PBEsol gives purple gold (Al2Au) (on the lattice of AuGa2) an elastic constant C44 of 50.17 GPa, a Poisson's ratio (Hill average) of 0.313, a longitudinal speed of sound in a polycrystal of 4.444 km/s, a transverse speed of sound in a polycrystal of 2.319 km/s and an elastic Debye temperature of 289.9 K. Experimentally, unstrained Al2Au (Fm-3m) has a Debye temperature of 192 K (from 197Au recoil-free fraction, Mössbauer recoil-free fraction).
rigid-ion Morse (force field) gives MgSiO3 (No. 155) an elastic constant C44 of 46.13 GPa, a Poisson's ratio (Hill average) of 0.343, a longitudinal speed of sound in a polycrystal of 9.272 km/s, a transverse speed of sound in a polycrystal of 4.531 km/s and an elastic Debye temperature of 725.8 K. Experiment gives MgSiO3 (bridgmanite, Pnma) a longitudinal speed of sound of 10.94 km/s. Experiment gives MgSiO3 (enstatite, Pbca) a Poisson's ratio of 0.22 and a Debye temperature of 731 K (298 K, from elastic constants, from room-temperature elastic moduli). Experiment gives MgSiO3 (perovskite, Pnma) a transverse speed of sound of 6.69 km/s (298 K, isotropic average).
MACE-MPA-0 (machine-learned potential) predicts that barium aluminum tin oxide (BaAl2SnO6) (No. 123) has an elastic constant C44 of 28.53 GPa and a Poisson's ratio (Hill average) of 0.395.
SevenNet-0 (machine-learned potential) predicts that lanthanum scandium aluminum oxide (LaScAl2O6) (No. 164) has an elastic constant C44 of 113.7 GPa, a Poisson's ratio (Hill average) of 0.323, a longitudinal speed of sound in a polycrystal of 7.266 km/s, a transverse speed of sound in a polycrystal of 3.716 km/s and an elastic Debye temperature of 540.6 K.
SevenNet-0 (machine-learned potential) predicts that Ta2HfCN2 (No. 156) has an elastic constant C44 of 111.4 GPa, a Poisson's ratio (Hill average) of 0.375, a longitudinal speed of sound in a polycrystal of 5.373 km/s, a transverse speed of sound in a polycrystal of 2.404 km/s and an elastic Debye temperature of 359.8 K.
PBEsol gives Cu an elastic constant C44 of 91.65 GPa, a Poisson's ratio (Hill average) of 0.342, a longitudinal speed of sound in a polycrystal of 5.116 km/s, a transverse speed of sound in a polycrystal of 2.510 km/s and an elastic Debye temperature of 373.3 K. Experimentally, it has a C44 of 75.4 GPa (cubic, single crystal, 298 K), a Poisson's ratio of 0.34 (polycrystal, 295 K), a longitudinal speed of sound of 4600 m/s (293 K), a transverse speed of sound of 2270 m/s (298 K, rolled) and a Debye temperature of 315 K (3-layer polytype, calorimetric, Debye curve fitted where Cm = half of 3R).
PBEsol predicts that LiCa2Tl intermetallic (No. 225) has an elastic constant C44 of 30.80 GPa, a Poisson's ratio (Hill average) of 0.209, a longitudinal speed of sound in a polycrystal of 3.638 km/s, a transverse speed of sound in a polycrystal of 2.206 km/s and an elastic Debye temperature of 240.3 K.
GFN1-xTB (tight binding) predicts that indium gallium phosphide (InGa3P4) (No. 156) has an elastic constant C44 of 29.63 GPa, a Poisson's ratio (Hill average) of 0.286, a Vickers hardness (empirical estimate) of 5.411 GPa, a longitudinal speed of sound in a polycrystal of 5.455 km/s, a transverse speed of sound in a polycrystal of 2.988 km/s and an elastic Debye temperature of 347.9 K.
SevenNet-l3i5 (machine-learned potential) predicts that barium titanium niobium oxide (Ba2TiNbO6) (No. 123) has an elastic constant C44 of 82.85 GPa.
PET-OMat-S (machine-learned potential) gives W2SiN (No. 123) an elastic constant C44 of 28.74 GPa and a Poisson's ratio (Hill average) of 0.393.
MACE-MPA-0 (machine-learned potential) predicts that cesium indium sulfide (CsInS2) (No. 140) has an elastic constant C44 of 7.14 GPa, a Poisson's ratio (Hill average) of 0.266, a longitudinal speed of sound in a polycrystal of 2.941 km/s, a transverse speed of sound in a polycrystal of 1.661 km/s and an elastic Debye temperature of 173.2 K.
PET-OMAD-S (machine-learned potential) predicts that Cd2Bi intermetallic (No. 191) has an elastic constant C44 of 3.11 GPa, a Poisson's ratio (Hill average) of 0.446, a longitudinal speed of sound in a polycrystal of 2.586 km/s, a transverse speed of sound in a polycrystal of 0.809 km/s and an elastic Debye temperature of 93.93 K.
PET-OMat-S (machine-learned potential) gives strontium gold chromium oxide (Sr2AuCrO4) (No. 123) (remark: not the ground state) an elastic constant C44 of 22.93 GPa.
PBE predicts that Li2PbAl intermetallic (No. 123) has an elastic constant C44 of 30.60 GPa, a Poisson's ratio (Hill average) of 0.285, a longitudinal speed of sound in a polycrystal of 3.273 km/s, a transverse speed of sound in a polycrystal of 1.794 km/s and an elastic Debye temperature of 220.6 K.
MACE-MPA-0 (machine-learned potential) gives AuAg2Bi intermetallic (No. 187) an elastic constant C44 of 11.47 GPa, a Poisson's ratio (Hill average) of 0.430, a longitudinal speed of sound in a polycrystal of 2.551 km/s, a transverse speed of sound in a polycrystal of 0.896 km/s and an elastic Debye temperature of 108.4 K.
MACE-MPA-0 (machine-learned potential) predicts that tantalum tungsten nitride (Ta2WN3) (No. 189) has an elastic constant C44 of 89.72 GPa, a Poisson's ratio (Hill average) of 0.399, a longitudinal speed of sound in a polycrystal of 5.534 km/s, a transverse speed of sound in a polycrystal of 2.270 km/s and an elastic Debye temperature of 344.2 K.
GFN1-xTB (tight binding) predicts that tin silicide (SnSi7) (No. 115) (on the lattice of GeSi7) has an elastic constant C44 of 39.27 GPa, a Poisson's ratio (Hill average) of 0.338, a longitudinal speed of sound in a polycrystal of 7.099 km/s, a transverse speed of sound in a polycrystal of 3.513 km/s and an elastic Debye temperature of 417.4 K.
MACE-MPA-0+D3(BJ) (machine-learned potential) gives Hf2SSe3 (P3m1) an elastic constant C44 of 10.73 GPa and a Poisson's ratio (Hill average) of 0.206.
PET-OMat-S (machine-learned potential) predicts that sodium titanium arsenide (NaTiAs) (No. 129) has an elastic constant C44 of 21.15 GPa, a Poisson's ratio (Hill average) of 0.288, a longitudinal speed of sound in a polycrystal of 4.233 km/s, a transverse speed of sound in a polycrystal of 2.311 km/s and an elastic Debye temperature of 276.4 K.
PET-MAD-S 1.6+D3(BJ) (machine-learned potential) gives In8P3As5 (No. 160) an elastic constant C44 of 22.54 GPa.
MACE-MPA-0 (machine-learned potential) predicts that Nb2SeS (No. 187) has an elastic constant C44 of 120.1 GPa.
PET-OMat-S (machine-learned potential) gives magnesium mercury sulfide (MgHgS2) (No. 123) an elastic constant C44 of 31.63 GPa, a Poisson's ratio (Hill average) of 0.300, a longitudinal speed of sound in a polycrystal of 4.304 km/s, a transverse speed of sound in a polycrystal of 2.299 km/s and an elastic Debye temperature of 281.6 K.
EAM (force field) gives Co4Ag3Al7 intermetallic (No. 156) (remark: doubtful: it relaxed to a cell whose proportions differ from the given one's by over 8%) an elastic constant C44 of 27.69 GPa, a Poisson's ratio (Hill average) of 0.339, a longitudinal speed of sound in a polycrystal of 4.992 km/s, a transverse speed of sound in a polycrystal of 2.467 km/s and an elastic Debye temperature of 333.4 K.
MACE-MPA-0 (machine-learned potential) gives PbSi6C7 (No. 160) an elastic constant C44 of 96.30 GPa, a Poisson's ratio (Hill average) of 0.252, a longitudinal speed of sound in a polycrystal of 8.816 km/s, a transverse speed of sound in a polycrystal of 5.078 km/s and an elastic Debye temperature of 741.4 K.